[MACE-MPA-0 (machine-learned potential)] MgPdCuGa in F-43m: cell volume per atom = 14.9 Å³/atom
[r2SCAN meta-GGA] AgPt in P4/mmm, 1:1 superlattice: ρλ product along [001] = 17.97 10⁻¹⁶ Ω m²
[HSE06 hybrid DFT] KMgZnBO3Br2 in R3: unit-cell parameter a = 4.973 Å, c lattice constant = 29.14 Å, ρ = 2.773 g/cc, mean distance to the closest neighbouring atom = 1.961 Å
[MS1] WTa2Mo6 in P-31m: cell volume per atom = 16.0 Å³/atom
[DFT (PBEsol)] NaLi2SeCl in I4mm: effective mass of electrons = 0.38 m₀
[SevenNet-0+D3(BJ) (machine-learned potential)] CaAgSeBr in R-3m: lowest zone-center optical phonon frequency (negative if imaginary) = 37.42 cm^-1
[DFT (PBEsol)] CuIn in P63/mmc: lowest zone-center optical phonon frequency (negative if imaginary) = 106.2 cm^-1
[r²SCAN+rVV10] Zr2WS6 in C2/m: ρ = 4.918 g/cc, unit-cell parameter a = 13.33 Å, unit-cell parameter b = 3.496 Å, c lattice constant = 8.450 Å, angle between the a and c axes of the conventional cell = 106.7 deg
[PET-OMat-S (machine-learned potential)] NbAu in P4/mmm: lowest zone-center optical phonon frequency (negative if imaginary) = 119.6 cm^-1
[MACE-MPA-0 (machine-learned potential)] Ag2Ni3As in R-3m (remark: without LO-TO splitting): highest-frequency Γ mode without LO–TO splitting = 284 cm^-1
[r2SCAN meta-GGA] CoBi2O6 in P-31m, under uniaxial strain of +0.8% in the [0001] direction (remark: doubtful: two programs disagree under PBEsol): electronic density of states near the Fermi level (within about 0.2 eV) = 0.282 states/eV per atom, near-EF spin polarization = -94.27 %, stress along the uniaxial loading direction (positive for tension) = 0.847 GPa
[DFT (PBEsol)] YInF4 in C2/c, keeping the ScInF4 lattice: computed minimum direct energy gap = 2.272 eV
[BLYP] Rb3BrI2 in P-3m1: elastic stiffness constant C13 = 8.71 GPa, elastic stiffness constant C33 = 16.07 GPa, elastic stiffness constant C44 = 8.14 GPa, Poisson's ratio (Voigt–Reuss–Hill average) = 0.284, longitudinal wave velocity of the polycrystalline aggregate = 2.430 km/s, transverse wave speed cT in a polycrystalline solid = 1.334 km/s
[PET-OMat-S (machine-learned potential)] Cd3HgZn2S6 in P3m1: polycrystalline shear modulus in the Voigt-Reuss-Hill approximation = 21.15 GPa, Hill Young's modulus EH = 56.37 GPa, elastic stiffness constant C11 = 82.64 GPa, elastic stiffness constant C12 = 43.42 GPa, elastic stiffness constant C13 = 37.33 GPa, elastic stiffness constant C33 = 104.7 GPa
[DFT (PBEsol)] Be2SnGeBi2As2 in C2: electronic density of states near the Fermi level (within about 0.2 eV) = 0.060 states/eV per atom
[MACE-MPA-0 (machine-learned potential)] Ti2V2Ir in I4/mmm: elastic stiffness constant C44 = 55.73 GPa, Poisson's ratio (Voigt–Reuss–Hill average) = 0.338, longitudinal wave velocity of the polycrystalline aggregate = 5.536 km/s, transverse wave speed cT in a polycrystalline solid = 2.738 km/s, elastic-constant Debye temperature TD = 374.0 K
[SevenNet-l3i5 (machine-learned potential)] CrP in Cmcm: cell volume per atom = 12.0 Å³/atom; vs observed: CrP (Pnma): volume = 12.47 Å³/atom (diffraction)
[PET-OMat-S (machine-learned potential)] Ba2MgCdAu4Zn4 in C2/m: cell volume per atom = 23.4 Å³/atom
[DFT (PBEsol)] SrCr2Sb2 in P-3m1: elastic stiffness constant C13 = 34.03 GPa, elastic stiffness constant C33 = 73.94 GPa, elastic stiffness constant C44 = 25.71 GPa, maximum local spin moment = 3.676 Bohr magnetons, Poisson's ratio (Voigt–Reuss–Hill average) = 0.313, longitudinal wave velocity of the polycrystalline aggregate = 3.804 km/s
[r²SCAN+D3(BJ)] NaLi2BrI2 in I4/mmm, at 1 gigapascals (remark: without LO-TO splitting): highest-frequency Γ mode without LO–TO splitting = 201 cm^-1
[evGW0@r²SCAN] anti-Ruddlesden–Popper Ca4As2O: computed band-gap energy = 2.43 eV
[HSE06 hybrid DFT] In3Au6Bi2Sb in P1 (remark: doubtful: the cell and its end members may not have kept one structure): mixing enthalpy with respect to Pm InAu2Sb and Pm InAu2Bi = 3.718 meV/atom
[r²SCAN-L] Mo2MnS2Se4 in P3m1 (remark: not the ground state): total magnetic moment per atom = 0.30 μB per atom
[DFT (PBEsol)] ordered Ga0.4Al0.6Sb in C2: bulk modulus K = 53 GPa